Simulation summary

At the r²SCAN level, a (001)-oriented CoScSi2 surface (space group No. 63) (outermost layer Si, subsurface ScCo) shows a work function of 4.42 eV.
At the r²SCAN level, a (101)-oriented tetragonal germanium phosphide surface (space group No. 107) (outermost layer P, subsurface Ge) shows a work function of 4.62 eV.
As measured, NiAl (CsCl structure (B2), Pm-3m) has a work function of 4.81 eV ((110) face, photoemission low-energy cutoff). According to r²SCAN, a (100)-oriented B2 nickel monoaluminide surface (space group No. 221) (outermost layer a half-occupied layer of Al, subsurface Ni) has a work function of 4.12 eV.
According to r²SCAN, a (10-10)-oriented Al3Pt2 surface (space group No. 164) (outermost layer a half-occupied layer of Al, subsurface PtAl) has a work function of 4.22 eV.